Task: estimate the HSE06+BSE result for GeSiO4 (space group Cmmm) (biaxial ε_∥ = +0.8%, (010) plane).
Answer: n at 589 nm including e–h interaction 1.944

Task: estimate the r²SCAN result for MgLa2SiO6 (space group I4/m).
Answer: mean atomic volume 11.0 Å^3/atom

Q: What does MACE-MPA-0 (machine-learned potential) give for LiAuH2 (space group R-3m)?
A: The bulk elastic modulus is 29 GPa.

Q: What does PBEsol give for Li3Cl2At (space group Imm2)?
A: The mean atomic volume is 24.3 Å^3/atom.

Task: estimate the r²SCAN result for Lu3AlC2F4 (space group Cm).
Answer: lowest Γ-point phonon frequency excluding acoustic modes (imaginary reported as negative) -188.4 cm^-1, ⟨ε_∞⟩ 5.353 and n_∞ (orientational average) 2.314

Q: What does vdW-DF3-opt2 give for IrPtNi2Si2 (space group P4mm)?
A: The mean atomic volume is 12.5 Å^3/atom.

Q: What does r²SCAN give for CsHF (space group C2/m) (+0.75% uniaxial deformation along [100])?
A: The mean atomic volume is 23.7 Å^3/atom.

Task: estimate the SOGGA result for β-ZrSi (space group Cmcm).
Answer: mean atomic volume 17.1 Å^3/atom
In experiments on it, the volume is 17.49 Å³/atom (diffraction).

Q: What does LDA give for Tl2AgBiCl6 (space group Fm-3m) (remark: doubtful: it includes the strain energy of another functional's geometry)?
A: The heat of formation is -0.94 eV per atom.

Task: estimate the r²SCAN result for Ni3PdIn4 (space group Im-3m).
Answer: mass per unit volume 9.724 g/cm3, nearest-neighbor distance averaged over all atoms 2.740 angstrom, unit cell dimension a 6.328 angstrom, Pd–neighbour distance averaged over the 8 closest atoms 2.740 angstrom and Ni–neighbour distance averaged over the 8 closest atoms 2.740 angstrom

Task: estimate the PET-OMat-S (machine-learned potential) result for CdAs2 (space group I4122) (-3% biaxial strain in the (110) plane).
Answer: mean atomic volume 25.6 Å^3/atom

Task: estimate the PBEsol result for Mo2AuC (space group R3m).
Answer: mean atomic volume 13.5 Å^3/atom

Q: What does PBEsol+D3(BJ) give for GaPSiSe (space group P3m1)?
A: The mean atomic volume is 20.9 Å^3/atom.

Q: What does rVV10 give for Cu2TeI6 (space group R-3)?
A: The lowest Γ-point phonon frequency excluding acoustic modes (imaginary reported as negative) is 32.39 cm^-1.

Task: estimate the HSE06 result for InTaSe4 (space group P2/c).
Answer: mean atomic volume 24.9 Å^3/atom

Q: What does HSE06 give for hcp Ir (space group P63/mmc) (+1.2% biaxial strain in the (11-20) plane)?
A: The average DOS within approximately ±0.2 eV of the Fermi level is 0.943 states/eV per atom, the Fermi velocity averaged over the Fermi surface is 6.664 10⁵ m/s, the E_strained − E_unstrained is 9.262 meV per atom and the average of the two in-plane principal stresses (tension taken as positive) is 8.853 GPa.

Task: estimate the GFN1-xTB (tight binding) result for InAl2As3 (space group Imm2) (pressure: 1 GPa).
Answer: mean atomic volume 22.5 Å^3/atom

Q: What does PBEsol0 give for AlInN2 (space group P-4m2)?
A: The computed band gap is 2.90 eV.
Experiment gives Al0.5In0.5N (alloy, wurtzite, P63mc) an optical gap of 2.56 eV (film, sputtered on sapphire, degenerate n-type 10^20-10^21 cm-3, Burstein-Moss shifted).

Q: What does r²SCAN give for ZnHfN2 (space group R-3m)?
A: The mean atomic volume is 13.7 Å^3/atom.

Task: estimate the PET-OMat-S (machine-learned potential) result for RbMgBiBr6 (space group P312).
Answer: VRH shear modulus G 4.70 GPa, VRH-averaged elastic modulus E 12.40 GPa, elastic stiffness constant C11 25.15 GPa, elastic stiffness constant C12 12.86 GPa, elastic stiffness constant C13 7.75 GPa and elastic stiffness constant C33 10.25 GPa

Task: estimate the LDA result for Ni3Rh (space group Pm-3m).
Answer: average DOS within approximately ±0.2 eV of the Fermi level 1.795 states/eV per atom, Fermi velocity averaged over the Fermi surface 2.302 10⁵ m/s, spin polarization near the Fermi level -42.74 % and maximum spin magnetic moment on a single atom 0.657 μB

Q: What does PBEsol give for LiNbO3-type magnesium metasilicate (remark: without LO-TO splitting)?
A: The highest Γ-point phonon frequency is 831 cm^-1.
When MgSiO3 (R-3) is measured, the highest zone-centre phonon is 802 cm⁻¹ (powder, 293 K, Raman spectroscopy).

Task: estimate the r2SCAN+D3(BJ)-ATM result for LaHfNbO6 (space group P-31c) (biaxial ε_∥ = -0.5%, (0001) plane).
Answer: E_strained − E_unstrained 0.672 meV per atom and average of the two in-plane principal stresses (tension taken as positive) -1.517 GPa

Task: estimate the SG4 result for Pt2Pb3Se2Te3 (space group R3m).
Answer: average DOS within approximately ±0.2 eV of the Fermi level 0.420 states/eV per atom